Compound	Symmetry	Case	Theory	Remark	Result	observed
K2CuAlAs2	Ibam	-	r²SCAN+rVV10	-	energy of formation -0.54 eV per atom	-
MnRhSb	F-43m	-	r2SCAN meta-GGA	the magnetic order is undecided	magnetisation 0.76 T; size of the spin polarisation at Fermi level 5 %; lead of parallel spins over the best other order 3 meV per magnetic atom	saturation moment per atom = 1.21 μB (C1_b half-Heusler)
Au5In	R32	-	r²SCAN+rVV10	-	density 17.10 g/cm³; energy above competing phases 0 meV/atom; cohesive energy 3.66 eV/atom; states at Fermi level 0.28 per eV per atom	-
Li10Be3O8	P2/c	-	r2SCAN meta-GGA	-	net moment 0.00 μB per atom	-
brannerite-type ZnV2O6	-	-	r²SCAN+U+rVV10	-	volume 10.8 Å³ per atom	ZnV2O6 (C2): volume = 11.07 Å³/atom (diffraction)
ordered Hf0.5Zr1.5O3	Cmm2	-	r2SCAN meta-GGA	-	bulk modulus 251 GPa	-
Li2ZnMo2O8	R3	-	r²SCAN+U	-	Young's modulus 34 GPa	-
PbMg8Si7F48	P1	(110) surface plane	r2SCAN meta-GGA	-	surface energy 0.36 J/m²	-
Hf2V3Si	P63/mmc	-	r2SCAN meta-GGA	-	net moment 0.18 μB per atom	-
RbGaSi2S6	P1	Zn on Ga's site	the study of a defect (r²SCAN, along one configuration coordinate)	-	width of the defect's emission band at half its height, at 300 K 0.44 eV; defect's Huang-Rhys factor 15.6	-
CdCN2	R-3m	-	HSEsol	-	net moment 0.00 μB per atom	-
MgSb2O6	P321	-	r²SCAN+rVV10	-	net moment 0.00 μB per atom	-
CsNb5W4Si18N36	P-6	-	r2SCAN meta-GGA	-	net moment 0.01 μB per atom	-
Ba2Ti3NbAs4O2	Cmmm	-	r2SCAN meta-GGA	-	largest atomic moment 0.47 μB; magnetisation 0.00 T; size of the spin polarisation at Fermi level 0.00 %; lead of parallel spins over the best other order -30 meV per magnetic atom	-
Y2BiO	P4/nmm	(110) surface plane	r2SCAN meta-GGA	-	surface energy 0.86 J/m²	-
BeTiN2	P3m1	-	r2SCAN meta-GGA	-	bulk modulus 238 GPa	-
PdSiSe	P213	-	r²SCAN+rVV10	-	net moment 0.00 μB per atom	-
Nd4Ni4In	Immm	(010) surface plane	r2SCAN meta-GGA	on (010), next to Nd and Ni	barrier to splitting gaseous N2 in r2SCAN 0.03 eV; barrier to splitting adsorbed N2 in r2SCAN 1.40 eV; transition-state energy for splitting N2 in r2SCAN 0.03 eV; energy of N2's fragments side by side in r2SCAN -2.26 eV	-
GeS2	Fd-3m	-	r²SCAN+rVV10	-	energy of formation -0.27 eV per atom	GeS2 (phase not stated): formation enthalpy = -125.4 kJ/mol, or -0.4332 eV/atom (298 K)
AcTaO4	P2/c	(001) surface plane	r²SCAN+rVV10	-	surface energy 1.04 J/m²	-
Ca2PbF6	P-3m1	-	r²SCAN+rVV10	-	shear modulus 34 GPa; Young's modulus 90 GPa	-
BaCaCdGa2GeO8	Pc	-	r²SCAN+U, scaled to measurement	-	energy of Mn²⁺'s emission from r2SCAN+U 2.28 eV	-
NiThO3	Pnma	neutral v(O)	r²SCAN+U	-	change of the net moment by a vacancy 0.00 μB	-
ordered Mg0.5Cd0.5Te	Pna21	-	r²SCAN+rVV10, without spin-orbit coupling, over all directions	-	mean electron mass 0.17 electron masses	-
Zr5N6	P63/mmc	-	r2SCAN meta-GGA	-	energy of formation -1.63 eV per atom	-
Rb3AsSe4	Pnma	-	r2SCAN meta-GGA	-	energy of formation -0.99 eV per atom	-
RuIr2O6	P42/mnm	-	r2SCAN meta-GGA	-	bulk modulus 284 GPa	-
LiAg3Se2	Pn-3m	-	r²SCAN+rVV10	-	net moment 0.00 μB per atom	-
Ac2MgZrTe6	P21/c	(10-2) surface plane	r²SCAN+rVV10	-	surface energy 0.58 J/m²	-
CsIn2GaSb2Te2	I-4m2	(001) surface plane	r²SCAN+rVV10	-	ionization potential 1.96 eV	-
Rb2Zr6O6N3	P63/mcm	-	r2SCAN meta-GGA	-	shear modulus 60 GPa; Young's modulus 153 GPa	-
LiCu2BeAlTe4	Pnma	-	r2SCAN meta-GGA	-	density 5.23 g/cm³; cohesive energy 3.30 eV/atom	-